Calculated properties

According to DFT (PBEsol), SnHf2GeO8 (Cmm2, #35) has a computed width of the largest electronic gap close to EF of 2.474 eV and a computed occupied-unoccupied gap of 2.474 eV.
According to HISS, InKGe2O6 (C2/c, #15) has a computed electronic band gap of 5.4 eV.
At the HSE12 level, Cu substituting for Rh in SrMgRh4 (F-43m) (6.25% Cu) (remark: doubtful: the average over energy may be far from the value at the Fermi level itself, and can even change the other way) shows a density of states within about 0.4 eV of the Fermi energy of 0.424 states/eV per atom.
According to MACE-MPA-0 (machine-learned potential), SnRh2 (Pnma, #62) has an atomic volume of 16 A^3/atom. In experiments on it, the volume is 15.94 Å³/atom (diffraction).